Simulation summary

[PBE] Ag2InSn [Cmmm], -2% biaxial strain in the (010) plane (remark: doubtful): density of states within about 0.2 eV of the Fermi level = 0.293 states/eV per atom, mean Fermi velocity = 11.31 10⁵ m/s, energy relative to the unstrained cell = 8.418 meV/atom
[r2SCAN] KO6ScSn2 [Amm2], at 16 GPa: longest distance from Sc to its first shell of neighbours = 2.219 Å, change in volume = -8.764 %
[PBE] Ti3Co5B2 [P4/mbm]: volume = 10.8 Å³/atom; vs experiment: volume = 10.95 Å³/atom (diffraction)
[PBE] BrCuFLi [P3m1]: calculated smallest direct gap = 0.877 eV
[PBE] Ni3PdSi4 [Pm], uniaxially strained by +1% along [100], zero transverse strain: mean distance to the nearest neighbour = 2.328 Å, shortest distance from Ni to its first shell of neighbours = 2.267 Å, longest distance from Ni to its first shell of neighbours = 2.797 Å
[PBE] Au3In3Zr2 [Amm2]: calculated band gap = 0.00 eV
[PET-MAD-S 1.6 (machine-learned potential)] Al2GaInSb4 [Cm]: lowest optical phonon at the zone centre (negative if imaginary) = 39.27 cm⁻¹
[PBE] CoFe7 [P2/m], +1.6% equibiaxial strain in (100), other strain components zero: mean distance to the nearest neighbour = 2.462 Å, shortest distance from Co to its first shell of neighbours = 2.462 Å, longest distance from Co to its first shell of neighbours = 2.489 Å